BaCaOS (space group P63mc, No. 186) by PBEsol+U+D4 → volume 24.7 A^3/atom
rhombohedral tetraaluminium tricarbide, biaxial ε∥ = -2%, (10-10) plane by DFT (PBEsol) (remark: without LO-TO splitting) → highest Γ-point phonon frequency 907 1/cm; vs experiment: unstrained Al4C3 (R-3m): highest zone-centre phonon = 864.4 cm⁻¹ (powder, Raman)
Mg3Y2O6 (space group R3m, No. 160) by MACE-MPA-0+D3(BJ) (machine-learned potential) → formation energy per atom -3.11 eV atom⁻¹
Pd2AuSn (space group Fm-3m) by DFT (PBEsol) → formation energy per atom -0.41 eV atom⁻¹
MgZr2Ti (space group P4/mmm, No. 123) by WC → electronic density of states near the Fermi level (within about 0.2 eV) 0.946 states/eV per atom
CuAgGe4P6 (space group Cm, No. 8) by MACE-MPA-0 (machine-learned potential) → formation energy per atom -0.05 eV atom⁻¹
titanium(II) selenide (space group Pnma, No. 62) by DFT (PBEsol) (remark: doubtful) → ρ(300 K) 62.2 uOhm cm
HfZrCSb (space group P-6m2, No. 187) by r2SCAN meta-GGA → formation energy per atom -0.90 eV atom⁻¹
CsLaHgBr6 (space group P312, No. 149), under an applied pressure of 1 GPa by DFT (PBEsol) (remark: without LO-TO splitting) → highest Γ-point phonon frequency 173 1/cm
SrCaFe4Ge4 (space group Cmmm, No. 65) by PET-OMat-S (machine-learned potential) → compression modulus 64 GPa
MgBe5S2Te4 (space group P3m1, No. 156), +3% strain along [0001], no Poisson relaxation by HSE06 hybrid DFT (remark: without LO-TO splitting) → highest Γ-point phonon frequency 587 1/cm
BaCaZn2Si2 (space group P-3m1, No. 164), using the BaCaZn2Ge2 cell parameters by DFT (PBEsol) → lowest optical phonon frequency at Γ (imaginary shown as negative) 83.22 1/cm
BeCdPo2 (space group Pmn21, No. 31) by r2SCAN meta-GGA → volume 31.2 A^3/atom
AlBAs2 (space group P-4m2, No. 115), uniaxial strain ε = +1.6% along [001] by MS2 → calculated Eg^dir 1.181 eV
LuSc2InN4 (space group Pmmm, No. 47) by DFT (PBEsol) → average electron effective mass 0.27 m₀
TiZnIn2 (space group P4/mmm) by rMS-RPBEl (remark: doubtful) → average vF 6.163 10⁵ m/s
Mg2Cd2ZnTe5 (space group R3m, No. 160) by HLE17 → average electron effective mass 0.17 m₀
MgZn2Ga2O6 (space group R3m, No. 160) by r2SCAN+D3(BJ) → mean electronic dielectric constant ε∞ 3.784, long-wavelength index of refraction (isotropic average) 1.945, signed birefringence (nε − nω) -0.020
cesium bisulfide (space group R3m, No. 160) by HSE06 hybrid DFT → lattice parameter a 5.499 Å, cell length c 11.01 Å, density 2.867 g/cc, mean nearest-neighbor separation 1.966 Å
Ba6Se3TeS2 (space group C2/m, No. 12) by HSE06 hybrid DFT → calculated bandgap energy 2.67 eV
In4Al3Sb3As4 (space group R3m, No. 160) by r2SCAN meta-GGA → single-crystal elastic constant C44 25.66 GPa, Voigt-Reuss-Hill Poisson ratio ν_VRH 0.276, empirical Vickers hardness estimate 4.410 GPa, longitudinal sound velocity vl (polycrystalline) 4.358 km s⁻¹, polycrystalline shear wave velocity 2.423 km s⁻¹, ΘD (elastic) 262.3 K
Cs2RbAlF6 (space group Fm-3m, No. 225) by HSE06 hybrid DFT → calculated Eg^dir 8.910 eV
Mg2ScAg (space group P4mm, No. 99) by PET-OMat-S (machine-learned potential) (remark: without LO-TO splitting) → highest Γ-point phonon frequency 232 1/cm
BeZnCdS2Se (space group P21) by DFT (PBEsol) → volume 19.7 A^3/atom